We ran r2SCAN meta-GGA on NaYb4O4F [I4/m, No. 87] and found that its net magnetization is 0.00 μ_B/atom. We ran HSE06 hybrid DFT on YCuCdTe3 [R3m, No. 160] and found that its calculated band gap is 1.18 eV. We ran r2SCAN meta-GGA on Fe6ZnInH2 [P-6m2] and found that its volume per atom is 10.8 Å3/atom. When TlAgTe [Pnma, No. 62] is calculated with HSE06 hybrid DFT, the calculated band gap is 1.09 eV. When vacancy-ordered double perovskite K2PdCl6 is calculated with r2SCAN meta-GGA, the ε∞ (r2SCAN) is 3.81. When Hg10Te9 [R3m, No. 160] is calculated with r2SCAN meta-GGA, the net magnetization is 0.00 μ_B/atom. When double perovskite Cs2AgScBr6 is calculated with r2SCAN+rVV10, the net magnetization is 0.00 μ_B/atom. We ran r2SCAN+rVV10 on Ca2Ge2ICl5 [R-3m] and found that its calculated band gap is 0.00 eV. When VNi2Rh [I4/mmm, No. 139] is calculated with r2SCAN meta-GGA, the net magnetization is 0.09 μ_B/atom. When LaBiFeAuO6 [Pc, No. 7] is calculated with r2SCAN+U, the maximum local magnetic moment is 3.93 μ_B, the volume magnetization μ0M is 0.00 T and the lowest energy among non-FM spin configurations, referenced to FM is -11.9 meV per magnetic atom. We ran DFT (PBE) on V3N2 [R-3, No. 148] and found that its calculated band gap is 0.00 eV. When LiBC [F-43m, No. 216] is calculated with HSE06 hybrid DFT, the calculated band gap is 2.68 eV. We ran r2SCAN meta-GGA on KCdTl [Pnma, No. 62] and found that its volume per atom is 32.8 Å3/atom. We ran HSE06 hybrid DFT on TlBSe2S [Cc, No. 9] and found that its calculated smallest valence-to-conduction band separation at the same k-point is 2.20 eV. We ran derived from the RPA on formation and cohesion (on PBEsol's orbitals) on CuS2 [C2/m, No. 12] and found that its formation energy per sulfur atom in the random phase approximation is -0.20 eV. We ran HSE06 hybrid DFT on GaIrI6 [F222] and found that its calculated band gap is 1.60 eV. We ran r2SCAN meta-GGA on CoCr5S8 [I-4m2, No. 119] and found that its calculated smallest valence-to-conduction band separation at the same k-point is 0.38 eV. When Ba2P2O7 [C2/m, No. 12] is calculated with DFT (PBE), the net magnetization is 0.00 μ_B/atom. We ran vdW-DF-cx on TlBr [Cmcm] and found that its net magnetization is 0.00 μ_B/atom. When Li3PdNb2O4 [R-3m, No. 166] is calculated with r2SCAN meta-GGA, the volume per atom is 10.5 Å3/atom. When YbNiC2 [Amm2, No. 38] is calculated with r2SCAN meta-GGA, the D_calc is 8.91 g/cm³, the energy above the convex hull of competing phases is -94 meV atom⁻¹, the cohesive energy (E_coh) is 5.84 eV/atom and the electronic DOS g(EF) is 1.19 per eV per atom. We ran r2SCAN+rVV10 on YRuO3 [Pnma] and found that its maximum local magnetic moment is 0.58 μ_B, its volume magnetization μ0M is 0.00 T and its lowest energy among non-FM spin configurations, referenced to FM is -9 meV per magnetic atom. In experiments on it, the ordered moment is 0.33 μB (for Ru, 1.7 K, neutron powder diffraction). When BaLa2O4 [I-42d] is calculated with r2SCAN+rVV10, the enthalpy of formation is -3.40 eV/atom. We ran r2SCAN+U on Fe2BP3O12 [P6_3/m, No. 176] and found that its K0 is 74 GPa. We ran r2SCAN+rVV10 on NaFeSb [P4/nmm, No. 129] and found that its volume per atom is 22.3 Å3/atom. When K2V4O11 [C2/m, No. 12] is calculated with r2SCAN+rVV10, the net magnetization is 0.00 μ_B/atom. We ran HSE06 hybrid DFT on BeHCl [Cmc2_1, No. 36] and found that its calculated smallest valence-to-conduction band separation at the same k-point is 7.04 eV. We ran r2SCAN+U on NaCaNi2F7 [Imma] and found that its net magnetization is 0.00 μ_B/atom. When Cs4CoTiO6 [Amm2, No. 38] is calculated with r2SCAN+U, the net magnetization is 0.00 μ_B/atom. We ran DFT (PBE) on KHfH5 [P4/n, No. 85] and found that its net magnetization is 0.00 μ_B/atom. When Li7Sn [Pm-3, No. 200] is calculated with r2SCAN meta-GGA, the net magnetization is 0.00 μ_B/atom. We ran r2SCAN+rVV10 on FeNiPt2 [P4/mmm, No. 123] and found that its net magnetization is 1.29 μ_B/atom.